Calculated properties

Q: What does GFN1-xTB (tight binding) give for TiSi₄C₅ (R3m, rhombohedral)?
A: The cell volume per atom is 11 Å3/atom.

Q: What does r2SCAN+rVV10 give for Ag₂CaSiO₄ (I4̄2m, tetragonal)?
A: The calculated minimum direct band gap is 1.366 eV.

Task: estimate the PET-MAD-S 1.6 (machine-learned potential) result for Ba₃S₂Se (P6̄m2, hexagonal).
Answer: C44 23.68 GPa, Poisson's ratio (Voigt–Reuss–Hill average) 0.273, longitudinal sound velocity v_l (polycrystalline) 3.978 km/s, shear sound speed (polycrystalline) 2.224 km/s and Θ_D (elastic) 227.2 K

Q: What does GFN1-xTB (tight binding) give for ordered W₀.₇₅Mo₀.₂₅S₀.₅Se₁.₅ (Pm, monoclinic)?
A: The cell volume per atom is 18 Å3/atom.

Q: What does PBE give for Ga₂CS (P3m1, trigonal) (remark: doubtful)?
A: The average nearest-neighbour interatomic distance is 2.108 angstrom and the average distance from the Ga site to its first coordination shell is 2.053 angstrom.

Task: estimate the SevenNet-l3i5 (machine-learned potential) result for Fe₂CoAu (P4/mmm, tetragonal) (remark: doubtful: it relaxed to a cell whose proportions differ from the given one's by over 8%).
Answer: C11 189.1 GPa, C12 190.1 GPa, C13 186.2 GPa, C33 251.4 GPa and C44 98.07 GPa

Task: estimate the r2SCAN result for YPd₃N₂I₂ (Cc, monoclinic).
Answer: mean density of states in a window of roughly ±0.4 eV centred on E_F 0.354 states/eV per atom

Q: What does revPBE give for PbAl₂TiO₆ (P4/mmm, tetragonal)?
A: The calculated band-gap energy is 0.5 eV.

Q: What does PBEsol give for ordered CdS₀.₂₅Te₀.₇₅ (Pmm2, orthorhombic)?
A: The ρ_calc is 5.677 g/cm3, the average nearest-neighbour interatomic distance is 2.673 angstrom, the lattice parameter a is 4.482 angstrom, the cell length b is 8.982 angstrom, the length of lattice vector c is 6.282 angstrom and the average nearest-neighbor distance at the 4-coordinate Cd site is 2.743 angstrom.

Task: estimate the PBEsol result for alpha-cristobalite-like carbon dioxide (P4₁2₁2, tetragonal) (remark: without LO-TO splitting).
Answer: highest optical phonon frequency at Γ 1242 cm^-1
When CO2 (alpha-CO2 (cubic), Pa-3) is measured, the highest zone-centre phonon is 2344 cm⁻¹ (film, 65 K, infrared transmission spectroscopy).

Task: estimate the PBEsol result for CuCr₂Se₄ (Fd3̄m, cubic) (ε_[001] = -0.8%, uniaxial).
Answer: magnetic moment per atom 0.7 μB/atom
In the lab, unstrained CuCr2Se4 (normal spinel, Fd-3m) shows a saturation moment per atom of 0.706 μB.

Q: What does PBE+U give for LiMnF4 (Pbcn)?
A: The cell volume per atom is 11 Å3/atom.

Q: What does PBEsol give for Zn3SSe2 (Imm2) (remark: doubtful: it includes the strain energy of another functional's geometry)?
A: The heat of formation is -0.7 eV atom⁻¹.

Q: What does PET-OMat-S (machine-learned potential) give for Mg2CdZn5Te8 (R3m)?
A: The bulk modulus B is 39 GPa.

Task: estimate the MACE-MPA-0 (machine-learned potential) result for W₂MoO₉ (P3̄m1, trigonal) (+3.6% equibiaxial strain in (0001)).
Answer: cell volume per atom 15 Å3/atom

Task: estimate the r2SCAN result for TiTaNb₅N₇ (I4mm, tetragonal) (shear strain of +2.4% between the [001] and [100] directions).
Answer: mean density of states in a window of roughly ±0.4 eV centred on E_F 0.430 states/eV per atom